Nb2AlC MAX phase (P63/mmc): calculated and measured properties

### Resistivity at 300 K
| source | value | notes |
|---|---|---|
| r2SCAN | 16.17 μΩ cm | calculated |
| PBEsol | 16.26 μΩ cm | calculated |
| phonons alone in r2SCAN, at 300 K | 16.22 μΩ cm | calculated |
| expt. | 29.4 μΩ cm | ceramic |
| expt. | 29 μΩ cm | 300 K |
| expt. | 39 μΩ cm | 211 MAX phase, 300 K |

### Lattice thermal conductivity at 300 K
| source | value | notes |
|---|---|---|
| r2SCAN | 42 W/(m K) | calculated |
| expt. | 23 W/(m K) | thermal conductivity, 298 K |
| expt. | 10 W/(m K) | thermal conductivity, 298 K, lattice part, Wiedemann-Franz electronic part subtracted |

### Density
| source | value | notes |
|---|---|---|
| r2SCAN | 6.41 g/cm³ | calculated |
| PBE | 6.371 g/cm³ | calculated |
| r2SCAN+rVV10 | 6.45 g/cm³ | calculated |
| PBEsol | 6.519 g/cm³ | calculated |
| expt. | 6.34 g/cm³ | polycrystal |

### Lattice constant c
| source | value | notes |
|---|---|---|
| optB86b-vdW | 13.9 Å | calculated |
| revTPSS | 13.91 Å | calculated |
| PBEsol | 13.84 Å | calculated |
| revPBE | 14 Å | calculated |
| LDA | 13.74 Å | calculated |
| MS2 | 13.88 Å | calculated |
| r2SCAN+D4 | 13.92 Å | calculated |
| PBE0 | 13.8 Å | calculated |
| r2SCAN | 13.95 Å | calculated |
| rVV10 | 13.99 Å | calculated |
| HSE06 | 13.82 Å | calculated |
| PBE | 13.93 Å | calculated |
| vdW-DF3-opt2 | 13.88 Å | calculated |
| BEEF-vdW | 13.95 Å | calculated |
| expt. | 13.8 Å | MAX phase |
| expt. | 13.878 Å | powder, X-ray diffraction |
| expt. | 13.83 Å | - |
| expt. | 13.888 Å | polycrystal, aluminium-poor samples |

### Debye temperature
| source | value | notes |
|---|---|---|
| PBE0 | 608 K | calculated |
| HSE06 | 593 K | calculated |
| B3LYP | 573 K | calculated |
| vdW-DF3-opt2 | 576 K | calculated |
| PBE | 572 K | calculated |
| r2SCAN | 582 K | calculated |
| r2SCANh | 581 K | calculated |
| PBEsol | 586 K | calculated |
| rVV10 | 565 K | calculated |
| AM05 | 590 K | calculated |
| optB88-vdW | 565 K | calculated |
| RPBE | 566 K | calculated |
| HSEsol | 602 K | calculated |
| LDA | 591 K | calculated |
| expt. | 577 K | polycrystal, from elastic constants, ultrasonic speeds of sound |
| expt. | 540 K | polycrystal, calorimetric, low-temperature heat capacity |

### Lattice constant a
| source | value | notes |
|---|---|---|
| LDA | 3.077 Å | calculated |
| PBE0 | 3.113 Å | calculated |
| PBEsol | 3.09 Å | calculated |
| rev-vdW-DF2 | 3.108 Å | calculated |
| r2SCAN | 3.103 Å | calculated |
| HSE06 | 3.107 Å | calculated |
| PBE | 3.116 Å | calculated |
| revPBE | 3.13 Å | calculated |
| SCAN | 3.101 Å | calculated |
| r2SCANh | 3.1 Å | calculated |
| r2SCAN+D3 | 3.089 Å | calculated |
| r2SCAN0 | 3.089 Å | calculated |
| vdW-DF-cx | 3.095 Å | calculated |
| HSEsol | 3.091 Å | calculated |
| expt. | 3.1 Å | MAX phase |
| expt. | 3.107 Å | polycrystal, aluminium-poor samples |
| expt. | 3.103 Å | - |
| expt. | 3.106 Å | powder, X-ray diffraction |

### Longitudinal speed of sound
| source | value | notes |
|---|---|---|
| vdW-DF-cx | 7.28 km/s | calculated |
| HSE06 | 7.348 km/s | calculated |
| r2SCAN | 7.34 km/s | calculated |
| MS2 | 7.35 km/s | calculated |
| optB88-vdW | 7.15 km/s | calculated |
| PBEsol | 7.276 km/s | calculated |
| optB86b-vdW | 7.24 km/s | calculated |
| rVV10 | 7.17 km/s | calculated |
| SevenNet-0 (machine-learned potential) | 5.949 km/s | calculated |
| BEEF-vdW | 7.21 km/s | calculated |
| LDA | 7.35 km/s | calculated |
| PBE | 7.18 km/s | calculated |
| r2SCAN+D4 | 7.37 km/s | calculated |
| revTPSS | 7.34 km/s | calculated |
| expt. | 7.125 km/s | polycrystal, ultrasonic speeds of sound |
| expt. | 7165 m/s, or 7.165 km/s | 211 MAX phase |

### Young's modulus
| source | value | notes |
|---|---|---|
| HSEsol | 315 GPa | calculated |
| vdW-DF-cx | 295 GPa | calculated |
| PBE0 | 316 GPa | calculated |
| r2SCAN0 | 281 GPa | calculated |
| r2SCAN | 296 GPa | calculated |
| MS2 | 302 GPa | calculated |
| PET-OMat-S (machine-learned potential) | 245.9 GPa | calculated |
| HSE06+D3 | 330 GPa | calculated |
| rVV10 | 277 GPa | calculated |
| HSE06 | 304 GPa | calculated |
| r2SCAN+D3 | 305 GPa | calculated |
| PBEsol | 299 GPa | calculated |
| RPBE | 275 GPa | calculated |
| PBE | 284 GPa | calculated |
| expt. | 286 GPa | - |
| expt. | 294 GPa | ceramic |

### Shear modulus
| source | value | notes |
|---|---|---|
| PBE | 115 GPa | calculated |
| AM05 | 124 GPa | calculated |
| LDA | 125 GPa | calculated |
| r2SCAN+D4 | 122 GPa | calculated |
| r2SCANh | 119 GPa | calculated |
| r2SCAN | 120 GPa | calculated |
| r2SCAN+D3 | 124 GPa | calculated |
| PBE0 | 131 GPa | calculated |
| optB86b-vdW | 117 GPa | calculated |
| revTPSS | 122 GPa | calculated |
| HSE06 | 124 GPa | calculated |
| PBEsol | 122 GPa | calculated |
| optB88-vdW | 112 GPa | calculated |
| MS2 | 123 GPa | calculated |
| expt. | 117 GPa | - |

### Superconducting temperature
| source | value | notes |
|---|---|---|
| r2SCAN, by McMillan's formula | 0.15 K | calculated |
| r2SCAN, by Allen and Dynes formula | 0.16 K | calculated |
| isotropic Eliashberg theory in r2SCAN | 0.1 K | calculated |
| anisotropic Eliashberg theory in r2SCAN | 0.2 K | calculated |
| r2SCAN | 0.14 K | calculated |
| expt. | 0.44 K | roughly |